We ran r2SCAN on a monoclinic ordered In0.2Al0.8N(10-3) slab in #4 and found that its γ_surf is 2.17 J m-2. We ran r2SCAN+rVV10 on monoclinic ordered AgAlTe1.5S0.5 in #5 and found that its ρ_calc is 5.14 g cm⁻³, its E_compound − E_competing phases is 37 meV atom⁻¹ and its atomization energy per atom is 3.55 eV per atom. We ran r2SCAN on orthorhombic BaBeGeO4 in #33 and found that its V/N is 13.6 Å^3/atom. We ran r2SCAN on an orthorhombic Sm2RuSi(001) slab in #38 and found that its γ_surf is 0.88 J m-2. We ran r2SCAN on rhombohedral CrSi2N4 in #160 and found that its enthalpy of formation is -0.96 eV per atom. In the lab, LiInF4 (Pbcn) shows a volume of 11.54 Å³/atom (diffraction). We ran r2SCAN on orthorhombic LiInF4 in #60 and found that its V/N is 11.5 Å^3/atom. We ran r2SCAN+rVV10 on a zinc-blende ZnPo(110) slab and found that its ionisation energy is 4.88 eV. When a rhombohedral SrTiO3(10-10) slab in #167 is calculated with r2SCAN, the γ_surf is 1.22 J m-2. We ran r2SCAN+rVV10 on a triclinic Nb3S4(011) slab in #2 and found that its WF is 4.54 eV. When W7PoO24 in P1 is calculated with r2SCAN+U, the enthalpy of formation is -1.99 eV per atom. When cubic Nd3PtCl3 in #214 is calculated with r2SCAN+rVV10 (remark: 4f moments left out), the magnetization M is 0.00 μB per atom. When tetragonal LiCuGa2S4 in #121 is calculated with r2SCAN, the B0 is 68 GPa. When a rhombohedral YbCN2(02-21) slab in #166 is calculated with r2SCAN, the γ_surf is 0.87 J m-2. We ran HSE06 on monoclinic B3CN3 in #9 and found that its computed direct band gap is 1.83 eV. When tetragonal FeCu2Al2 in #139 (ISPIN = 1) is calculated with r2SCAN, the ρ_calc is 6.59 g cm⁻³, the atomization energy per atom is 4.14 eV per atom and the electronic DOS g(EF) is 0.277 per eV per atom. When a triclinic Na18LiSr2Mg19RhBi19(001) slab in #1 is calculated with r2SCAN, the Ead (intact CH4, r2SCAN) is -0.10 eV.